Computed values

Task: estimate the PBEsol result for Cu<sub>3</sub>TlS<sub>6</sub> (copper thallium sulfide) [Cmmm].
Answer: formation energy 0.03 eV per atom

Q: What does PBEsol give for Y<sub>2</sub>ZnSnO<sub>6</sub> (yttrium zinc tin oxide) [C2/m] (at 5 GPa)?
A: The optical transition energy (median) is 8.258 eV.

Task: estimate the GFN1-xTB (tight binding) result for 1T-MoS2 [P-3m1] (at 2 GPa) (remark: doubtful: it relaxed to a cell whose proportions differ from the given one's by over 8%).
Answer: average volume per atom 17.4 Å³/atom
Measurements on MoS2 (R3m) at ambient pressure find a volume of 17.61 Å³/atom (diffraction).

Task: estimate the PBEsol result for intermetallic TiIrCoAl [F-43m].
Answer: formation energy -0.82 eV per atom